First-principles data

Formula, Space group, Method, Result, lab value
ZrNbFe2Co2, Imm2, PET-OMat-S (machine-learned potential), "Hill shear modulus 67.62 GPa; E_Hill 176.3 GPa; highest Γ-point phonon frequency of the simulation cell 330.4 cm⁻¹; excess enthalpy over a mechanical mixture of F-43m ZrNbCo4 and F-43m ZrNbFe4 1.308 meV atom⁻¹; polycrystalline Poisson's ratio ν (Hill average) 0.304; speed of sound (longitudinal, polycrystalline) 5.328 km s⁻¹", -
CaScSe2, R-3m, PET-MAD-S 1.6 (machine-learned potential), Hill shear modulus 39.37 GPa; E_Hill 98.71 GPa; single-crystal elastic constant C11 116.4 GPa; single-crystal elastic constant C12 33.44 GPa; single-crystal elastic constant C13 49.89 GPa; single-crystal elastic constant C33 101.5 GPa, -
bcc wolfram, -, EAM (force field), Hill shear modulus 158.5 GPa; E_Hill 405.9 GPa; single-crystal elastic constant C11 514.8 GPa; single-crystal elastic constant C12 204.8 GPa; single-crystal elastic constant C44 160.9 GPa; polycrystalline Poisson's ratio ν (Hill average) 0.280, "shear modulus 161 GPa (polycrystal, 293 K), Young's modulus 400 GPa (bulk), C11 533 GPa (bcc), C12 203 GPa (cubic, single crystal, 298 K), C44 151.4 GPa (single crystal), Poisson's ratio 0.28 (polycrystal, 295 K)"
Ir4Co6NiPtAl4, Fmmm, MACE-MPA-0 (machine-learned potential), "Hill shear modulus 65.80 GPa; E_Hill 177.3 GPa; highest Γ-point phonon frequency of the simulation cell 306.3 cm⁻¹; excess enthalpy over a mechanical mixture of Pmmm Ir2Co3NiAl2 and Pmmm Ir2Co3PtAl2 4.731 meV atom⁻¹; polycrystalline Poisson's ratio ν (Hill average) 0.348; speed of sound (longitudinal, polycrystalline) 4.842 km s⁻¹", -
Ti6Mo2AlCo3, Cmmm, PET-OMat-S (machine-learned potential), "Hill shear modulus 54.33 GPa; E_Hill 145.5 GPa; highest Γ-point phonon frequency of the simulation cell 360.4 cm⁻¹; excess enthalpy over a mechanical mixture of Cmmm Ti3MoAl2 and Cmmm Ti3MoCo2 35.58 meV atom⁻¹; polycrystalline Poisson's ratio ν (Hill average) 0.339; speed of sound (longitudinal, polycrystalline) 5.864 km s⁻¹", -
CdHg3S2Te2, Amm2, r2SCAN, "Hill shear modulus 11.20 GPa; E_Hill 31.16 GPa; polycrystalline Poisson's ratio ν (Hill average) 0.391; speed of sound (longitudinal, polycrystalline) 2.988 km s⁻¹; transverse wave speed c_T in a polycrystalline solid 1.263 km s⁻¹; θ_D from elastic constants 136.0 K", -
Ir5Rh4Co, P4/mmm, PET-OMat-S (machine-learned potential), Hill shear modulus 174.9 GPa; E_Hill 434.8 GPa; single-crystal elastic constant C11 536.6 GPa; single-crystal elastic constant C12 121.3 GPa; single-crystal elastic constant C13 193.2 GPa; single-crystal elastic constant C33 449.8 GPa, -
Sr3CaZn4O8, Pm, MACE-MPA-0 (machine-learned potential), "Hill shear modulus 49.04 GPa; E_Hill 123.2 GPa; highest Γ-point phonon frequency of the simulation cell 581.6 cm⁻¹; excess enthalpy over a mechanical mixture of Pnma SrZnO2 and Pnma CaZnO2 7.881 meV atom⁻¹; polycrystalline Poisson's ratio ν (Hill average) 0.257; speed of sound (longitudinal, polycrystalline) 5.376 km s⁻¹", -
InGaTeS, Pm, PET-OMAD-S+D3(BJ) (machine-learned potential), Hill shear modulus 17.70 GPa; E_Hill 45.56 GPa; highest Γ-point phonon frequency of the simulation cell 286.7 cm⁻¹; excess enthalpy over a mechanical mixture of R3m Ga2TeS and R3m In2TeS 7.779 meV atom⁻¹; polycrystalline Poisson's ratio ν (Hill average) 0.287, -
KCd2Zn2As3, R-3m, PBEsol, Hill shear modulus 21.89 GPa; E_Hill 55.97 GPa; single-crystal elastic constant C11 100.6 GPa; single-crystal elastic constant C12 34.16 GPa; single-crystal elastic constant C13 19.29 GPa; single-crystal elastic constant C33 54.55 GPa, -
Mg2HgZnS4, I-42m, r2SCAN, Hill shear modulus 22.07 GPa; E_Hill 59.35 GPa; single-crystal elastic constant C11 82.28 GPa; single-crystal elastic constant C12 56.45 GPa; single-crystal elastic constant C13 54.79 GPa; single-crystal elastic constant C33 76.92 GPa, -
Li2IrI3Br3, P1, r²SCAN+D3(BJ), Hill shear modulus 6.76 GPa; E_Hill 17.98 GPa; polycrystalline Poisson's ratio ν (Hill average) 0.330, -
Ca4Cu2SO5, C2/m, MACE-MPA-0 (machine-learned potential), "Hill shear modulus 44.83 GPa; E_Hill 113.8 GPa; highest Γ-point phonon frequency of the simulation cell 504.3 cm⁻¹; polycrystalline Poisson's ratio ν (Hill average) 0.269; speed of sound (longitudinal, polycrystalline) 6.296 km s⁻¹; transverse wave speed c_T in a polycrystalline solid 3.539 km s⁻¹", -
TiCuAl2, R-3m, PET-OMAD-S (machine-learned potential), Hill shear modulus 46.93 GPa; E_Hill 122.2 GPa; single-crystal elastic constant C11 142.4 GPa; single-crystal elastic constant C12 83.89 GPa; single-crystal elastic constant C13 62.69 GPa; single-crystal elastic constant C33 228.9 GPa, -
Ti3MoZn2, Cmmm, SevenNet-0 (machine-learned potential), "Hill shear modulus 18.52 GPa; E_Hill 53.23 GPa; polycrystalline Poisson's ratio ν (Hill average) 0.437; speed of sound (longitudinal, polycrystalline) 5.041 km s⁻¹; transverse wave speed c_T in a polycrystalline solid 1.687 km s⁻¹; θ_D from elastic constants 228.0 K", -
Co5Ni7B4, P1, PET-OMat-S (machine-learned potential), "Hill shear modulus 75.37 GPa; E_Hill 204.4 GPa; highest Γ-point phonon frequency of the simulation cell 519.1 cm⁻¹; polycrystalline Poisson's ratio ν (Hill average) 0.356; speed of sound (longitudinal, polycrystalline) 6.336 km s⁻¹; transverse wave speed c_T in a polycrystalline solid 2.994 km s⁻¹", -